* W3VS7Se (P3m1): rev-vdW-DF2 net moment 0.06 μB/atom
* Fe4STe3 (Pmm2, no. 25), +1% biaxial strain in the (100) plane: BLYP (remark: doubtful: it relaxed to a cell whose proportions differ from the given one's by over 8%) net moment 1.33 μB/atom
* GdNaK2Cl6 (Fm-3m, no. 225): PBE+U net moment 0.70 μB/atom
* LaMnO3 (Pm-3m), at 12 GPa: r²SCAN net moment 0.80 μB/atom
* RuNi (P3m1): RPBE net moment 0.10 μB/atom
* BiCo3InS2 (R-3m, no. 166), +3% biaxial strain in the (0001) plane, other dimensions held: PBEsol net moment 0.12 μB/atom
* FeMnAs (P4/nmm, no. 129), +1.5% biaxial strain in the (001) plane: PBEsol net moment 0.00 μB/atom
* rock-salt thulium monoarsenide (Fm-3m, no. 225): r²SCAN net moment 0.88 μB/atom
* Co4NbTi (Pmma, no. 51): PBE net moment 0.13 μB/atom
* NiFeO2 (P3m1, no. 156): AM05 net moment 1.46 μB/atom
* VTiO4 (I-4m2, no. 119), +0.75% biaxial strain in the (110) plane: PBEsol net moment 0.16 μB/atom
* MnNbB4 (Pmmm, no. 47): LDA (VWN) net moment 0.00 μB/atom
* Co3Rh (P-6m2, no. 187): PBE net moment 1.43 μB/atom
* Sn2NiCo (Pmm2, no. 25), +2.4% uniaxial strain along [100]: PBE net moment 0.09 μB/atom
* Pr2CuS4 (I4/mmm), at 1 GPa: PBEsol net moment 0.54 μB/atom
* sodium ferrite (C2/m, no. 12), -1% biaxial strain in the (100) plane: PBE net moment 0.00 μB/atom; vs measured: unstrained NaFeO2 (R-3m): saturation moment per atom = 1.25 μB (in a saturating field, pulsed-field magnetization to 25 T)